PBEsol+D3(BJ) predicts that PbHg3SeTe3 [P4/mmm] (remark: doubtful) has an electronic DOS in a window of about ±0.2 eV centered on the Fermi energy of 0.444 states/eV per atom.
GGA-PBEsol predicts that AgAl [P-6m2] (+1.6% equibiaxial strain in (0001)) has a unit-cell parameter a of 2.979 Å, a cell length c of 4.301 Å, a volumetric mass density of 6.776 g cm⁻³, an average nearest-neighbor distance of 2.754 Å, a shortest bond length from Ag to its first coordination sphere of 2.754 Å and a largest Ag–ligand distance in the first coordination shell of 2.979 Å.
DFT-LDA predicts that Ga2AlN3 [P3m1] (-1.2% equibiaxial strain in (10-10)) has a theoretical E_g^dir of 2.373 eV. Experimentally, Ga2AlN3 (alloy, P63mc) has a band gap of 4.09 eV (film, photoluminescence peak).
GGA-PBEsol predicts that Ta2NbCo9 [P-3m1] (at 2.5 gigapascals) has an atomic volume of 11.4 Å^3/atom.